Simulation summary

| crystal | space group | case | theory | V/N [Å³/atom] | experiment |
|---|---|---|---|---|---|
| YS2 | P21/c | - | HSE06 | 20.0 | - |
| CoPtI6 | R-3 | - | r2SCAN+U+rVV10 | 31.8 | - |
| Sb2O3 | Pccn | no spin | r2SCAN+rVV10 | 16.3 | Sb2O3 (Pccn): volume 16.56 Å³/atom (diffraction) |
| Lu3TaO7 | C2221 | - | r2SCANh | 12.7 | - |
| Cu4Au2O7 | No. 5 | - | r2SCAN | 12.3 | - |
| LaNiCu3Zn | No. 187 | - | r2SCAN | 15.6 | - |
| Y8As3I8 | No. 166 | - | r2SCAN+rVV10 | 32.6 | - |
| NaNi(SO4)F | C2/c | - | r2SCAN+U | 11.3 | - |
| Ba5Ni5O14 | P-3m1 | - | r2SCAN+U | 13.7 | - |
| Y2Mn3IrSi4 | No. 12 | - | PBE | 15.9 | - |
| CsY2CuSe4 | No. 63 | - | r2SCAN+rVV10 | 26.9 | - |
| Pb2FeTaO6 | No. 146 | - | r2SCAN | 13.0 | - |